crystal & symmetry & method & formation energy [eV per atom] & measured \\
\hline
Sr$_{4}$MgTe$_{5}$ & R$\bar{3}$m, rhombohedral & r2SCAN+rVV10 & -1.8 & - \\
TlSbO$_{3}$ & P$\bar{3}$1c, trigonal & r2SCAN & -1.4 & - \\
Bi$_{2}$Se$_{3}$ (bismuth selenide) & Pmmn, orthorhombic & r2SCAN+rVV10 & -0.3 & Bi2Se3 (R-3m): formation enthalpy = -139.6 kJ/mol, or -0.2894 eV/atom (powder, 298 K, EMF of concentration cells) \\
Fe$_{10}$BeSi$_{6}$ & P$\bar{3}$1m, trigonal & r2SCAN & -0.2 & - \\
stillwellite-type BaBAsO$_{5}$ & - & r2SCAN & -2.4 & - \\
Y$_{5}$Si$_{3}$C & P6$_{3}$/mcm, hexagonal & r2SCAN & -0.7 & - \\
Lu$_{2}$RuAl & Fm$\bar{3}$m, cubic & r2SCAN & -0.5 & - \\
TlYTe$_{2}$ & R$\bar{3}$m, rhombohedral & r2SCAN+rVV10 & -1.2 & - \\
GdPaO$_{4}$ & P4/mmm, tetragonal & r2SCAN & -4.0 & - \\
ThRuZnH$_{2}$ & P6$_{3}$/mmc, hexagonal & PBEsol & -0.4 & - \\
Cu$_{3}$Mo$_{2}$O$_{9}$ & Pnma, orthorhombic & r2SCAN & -1.5 & - \\
Li$_{6}$Pb$_{2}$O$_{7}$ & P$\bar{1}$, triclinic & r2SCAN & -1.7 & - \\
Ni$_{3}$IrS$_{8}$ & P$\bar{3}$m1, trigonal & r2SCAN & -0.3 & - \\
NaBi$_{7}$Cu$_{7}$RuO$_{8}$Se$_{8}$ & Pm, monoclinic & HSEsol & -0.7 & - \\
Cs$_{2}$TlBiSe$_{3}$ & P2$_{1}$3, cubic & r2SCAN+rVV10 & -0.9 & - \\
Be$_{31}$InAsTe$_{31}$ & Cm, monoclinic & r2SCAN & -0.4 & - \\
Hf$_{2}$ZrGe$_{3}$Sb$_{2}$Te & Pnma, orthorhombic & r2SCAN+rVV10 & -0.6 & - \\
Cu$_{2}$P & Fm$\bar{3}$m, cubic & revTPSS & 0.0 & - \\
Mg4W3Mo2N10H2 & P63/mmc & r2SCAN+rVV10 & -1.0 & - \\
Pt$_{3}$AlSi$_{5}$ & Imm2, orthorhombic & r2SCAN & -0.6 & - \\
Cu$_{3}$Ga & P6$_{3}$/mmc, hexagonal & r2SCAN+rVV10 & -0.1 & - \\
La$_{16}$Ni$_{7}$GaO$_{24}$F$_{16}$ & P$\bar{1}$, triclinic & r2SCAN+U & -3.4 & - \\
YV$_{3}$O$_{6}$ & C2/m, monoclinic & r2SCAN & -2.9 & - \\
AgPa3O8 & P-3m1 & r2SCAN+rVV10 & -3.4 & - \\
ErMgPd & P$\bar{6}$2m, hexagonal & r2SCAN & -0.7 & - \\
hexagonal CsTa6W3Si18N36 & P-6m2, #187 & r2SCAN & -1.2 & - \\
CoNi$_{2}$OsRh$_{2}$IrPt$_{3}$ & P4mm, tetragonal & r2SCAN & -0.1 & - \\
Ag$_{4}$CrSn$_{3}$Te$_{8}$ & R$\bar{3}$m, rhombohedral & r2SCAN & -0.2 & - \\
HfZr$_{2}$S & P4$_{2}$/n, tetragonal & r2SCAN & -0.8 & - \\
LiSr2CuAs2 & Pmmn & r2SCAN+rVV10 & -1.1 & - \\
monoclinic BeMgAsN3 & Cc, monoclinic & HSE06 & -0.6 & - \\
V$_{2}$W$_{2}$O$_{11}$ & C2/m, monoclinic & r2SCAN+U+rVV10 & -2.2 & - \\